Simulation summary

| formula | space group | system | measured | theory | remark | result |
|---|---|---|---|---|---|---|
| karrooite (MgTi2O5) | Cmcm | - | volume = 11.37 Å³/atom (diffraction) | LAK | - | atomic volume 12 Å³/atom |
| ordered SnS0.6Se1.4 | Cm | - | - | PET-OMAD-S+D3(BJ) (machine-learned potential) | - | minimum optical phonon frequency ω_min at the Γ point (imaginary modes negative) 41.89 1/cm |
| HfSiO4 | Cmmm | - | HfSiO4 (I41/amd): volume = 10.73 Å³/atom (diffraction) | SCAN | - | atomic volume 10 Å³/atom |
| SnSiO4 | F-43m | - | - | r2SCAN | - | computed E_gap 3.8 eV |
| zirconium iron germanide Zr2Fe3Ge | P6_3/mmc | spins ferromagnetic | - | PBE | - | atomic volume 15 Å³/atom |
| W2S3Te | P3m1 | -3.6% uniaxial strain along [1-100] | - | LDA | - | hole eff. mass (directional harmonic avg.) 0.892 m₀ |
| BaSrCuO3 | C2/m | C2/m order with 44% unlike pairs | - | SevenNet-l3i5 (machine-learned potential) | - | relative energy taking the C2/m atomic ordering with 56% unlike-species pairs as zero -1.551 meV/atom |
| PtCd | R-3m | - | - | PBEsol | - | atomic volume 17 Å³/atom |
| magnesium cadmium zinc oxide MgCdZnO3 | P3m1 | - | - | MACE-MPA-0 (machine-learned potential) | - | atomic volume 14 Å³/atom |
| tungsten vanadium sulfide WVS4 | - | atomically thin sheet, +1.6% biaxial strain in its plane | - | PBE+SOC | - | electronic density of states near the Fermi level (within about 0.2 eV) 0.478 states/eV per atom |
| lutetium nickel silicide LuNiSi | Pnma | - | - | PBE | - | net magnetic moment μ 0.0 μB/atom |
| sodium copper iodide Na3CuI4 | R-3m | - | - | r2SCAN+D3(BJ)-ATM | - | atomic volume 30 Å³/atom |
| Ge7C | P3m1 | - | - | PBEsol | - | ρ 5.359 g/cm³; average nearest-neighbor distance 2.284 Å; a-axis length 3.834 Å; c lattice constant 25.34 Å; average distance from the C site to its 4 nearest neighbors 2.210 Å |
| C36 Laves phase TaCo2 | - | - | - | optB86b-vdW | doubtful: it includes the strain energy of another functional's geometry | E_f -0.2 eV per atom |
| BaSrSi4 | P2/m | - | - | PET-MAD-S 1.6 (machine-learned potential) | - | incompressibility 51 GPa |
| ordered W0.25Mo0.75Se0.5Te1.5 | Pm | - | - | HSE06@PBE | - | computed E_gap 1.1 eV |